formula  space group  case  functional  calculated lowest direct bandgap [eV]  observed
KInS2  R-3m  on the lattice of KLuS2  PBE0@PBE  3.441  -
K2HF  No. 123  (110)-plane biaxial strain: +3%  GW (G0W0@PBE)  7.189  -
B6PSb5  No. 156  -  HSE06@PBE  1.268  -
tetragonal SrTiO3  No. 140  -  GLLB-SC  3.895  band gap = 3.26 eV (perovskite, single crystal, 3 K, optical absorption)
LiC  Immm  -0.75% biaxial strain in the (100) plane  GW (G0W0@PBEsol)  5.559  -
LiAuClI  No. 25  -  HSE06@PBE  2.215  -
InSe  -  two-dimensional (2D) nanosheet, uniaxial ε = +4% along the shortest lattice translation  HSE06  2.582  -
InAlO3  No. 155  -  r²SCAN  3.240  -